Simulation summary

## orthorhombic cesium cadmium telluride (Cs₂Cd₃Te₄) [Ibam, No. 72]
HSE06 results
theoretical band gap: 2.5 eV
experiment: band gap = 2.45 eV (direct)

## triclinic Be₄Al₅B₁₁O₂₈ [P1, No. 1]
DD-r²SCANH results
theoretical band gap: 11.1 eV

## triclinic thallium bismuth fluoride (TlBiF₈) [P1, No. 1]
HSE06 results
theoretical band gap: 3.3 eV

## cubic gold vanadium telluride (Au₃VTe₄) [P4̄3m, No. 215]
r²SCAN+rVV10 results
theoretical band gap: 0.6 eV

## trigonal YSnSbO₆ [P3̄1c, No. 163]
r²SCAN results
theoretical band gap: 3.9 eV

## CuBe2AlTe4 [P-42m]
HSE06 results
theoretical band gap: 2.0 eV

## hexagonal intermetallic PuNiAl [P6̄2m, No. 189]
r²SCAN results
theoretical band gap: 0.0 eV

## tetragonal Ba₃In₂O₅Se [P4/mmm, No. 123], start: r²SCAN
GW (G0W0 from r²SCAN) results
theoretical band gap: 2.1 eV

## orthorhombic calcium iridium carbide (Ca₃IrC) [Immm, No. 71]
r²SCAN+rVV10 results
theoretical band gap: 0.0 eV

## Li2BeH4 [Fd-3m]
r²SCAN+rVV10 results
theoretical band gap: 4.5 eV

## Rb2PtBr4 [P4/mmm]
HSE06 results
theoretical band gap: 2.9 eV

## TlPd2S3 [R-3m]
r²SCAN+rVV10 results
theoretical band gap: 0.6 eV

## tetragonal intermetallic HfVCrGa₄ [P4/nmm, No. 129]
r²SCAN results
theoretical band gap: 0.0 eV

## tetragonal BiZnO₂Cl [P4/nmm, No. 129]
HSE06 results
theoretical band gap: 0.0 eV

## SrThRu4 [P-3m1]
GGA-PBE results
theoretical band gap: 0.0 eV

## Ba2O(CO3) [Fmm2]
HSE06 results
theoretical band gap: 3.9 eV

## delafossite CuScO₂ [R3̄m, No. 166]
HSE06 results
theoretical band gap: 3.6 eV
experiment: optical gap = 3.88 eV (3-layer polytype, powder, UV-vis absorption spectra)

## rhombohedral cobalt aluminum oxide (Co₃AlO₆) [R3, No. 146]
HSE06 results
theoretical band gap: 3.8 eV

## trigonal potassium lead fluoride (K₂PbF₆) [P3̄m1, No. 164]
r²SCAN+rVV10 results
theoretical band gap: 4.2 eV

## hexagonal GeO₂
HSE06 results
theoretical band gap: 5.5 eV
experiment: band gap = 6.6 eV (hexagonal, quartz type)

## Cs2Pt3S4 [Fmmm]
HSE06 results
theoretical band gap: 2.6 eV

## trigonal K₂Si₄O₉ [P3̄, No. 147]
r²SCAN results
theoretical band gap: 5.2 eV

## triclinic cesium sulfide (CsS₃) [P1̄, No. 2]
HSE06 results
theoretical band gap: 2.5 eV

## monoclinic Na₂CO₃
HSE06 results
theoretical band gap: 6.1 eV

## ThRuSi3 [I4mm]
r²SCAN+rVV10 results
theoretical band gap: 0.0 eV

## trigonal TaSBr [P3̄m1, No. 164]
HSE06+D3 results
theoretical band gap: 0.4 eV

## rhombohedral radium beryllium oxide (RaBe₂O₃) [R3, No. 146]
HSE06 results
theoretical band gap: 4.2 eV

## NaNbSeS [P63mc]
HSE06 results
theoretical band gap: 1.1 eV

## monoclinic thallium indium chloride (TlInCl₆) [C2/m, No. 12]
HSE06 results
theoretical band gap: 3.1 eV

## rhombohedral PbCd(BO₃)₂ [R3̄, No. 148]
DD-RSH-CAM with spin-orbit coupling results
theoretical band gap: 4.5 eV

## monoclinic LuTeBr [C2/m, No. 12]
r²SCAN+D4 results
theoretical band gap: 1.6 eV

## monoclinic magnesium tin iodide (MgSnI₄) [C2/m, No. 12]
HSE06 results
theoretical band gap: 2.7 eV